## wurtzite AlN (space group P63mc)
DFT-PBEsol results
remark: without LO-TO splitting
top zone-centre optical mode: 715 cm⁻¹
measured: AlN (F-43m): highest zone-centre phonon 646 cm⁻¹ (film, infrared spectroscopic ellipsometry)

## trigonal MoWS₂Se₂ (space group P3m1, no. 156), (0001)-plane biaxial strain: +3%
GFN1-xTB (tight binding) results
remark: without LO-TO splitting
top zone-centre optical mode: 400 cm⁻¹

## tetragonal Cd₂SSe (space group P4/nmm, no. 129)
rVV10 results
remark: without LO-TO splitting
top zone-centre optical mode: 242 cm⁻¹

## In5NP3As (space group Cm)
PET-OMat-S (machine-learned potential) results
remark: without LO-TO splitting
top zone-centre optical mode: 465 cm⁻¹

## orthorhombic PbBaPI (space group Pmm2, no. 25)
PBE+D3(BJ) results
remark: without LO-TO splitting
top zone-centre optical mode: 263 cm⁻¹

## monoclinic Bi₂Mg₄BrCl (space group P2/m, no. 10)
DFT-PBE results
remark: doubtful: the cells may differ in a second way, such as a distortion that only some of them made, so their differences needn't come from the stated change; without LO-TO splitting
top zone-centre optical mode: 328 cm⁻¹

## tetragonal intermetallic BaAl₄ (space group I4/mmm, no. 139), (001)-plane biaxial strain: +1.5%
PET-MAD-S 1.6 (machine-learned potential) results
remark: without LO-TO splitting
top zone-centre optical mode: 313 cm⁻¹

## orthorhombic intermetallic Au₄In₇Bi (space group Amm2, no. 38)
RPBE results
remark: without LO-TO splitting
top zone-centre optical mode: 132 cm⁻¹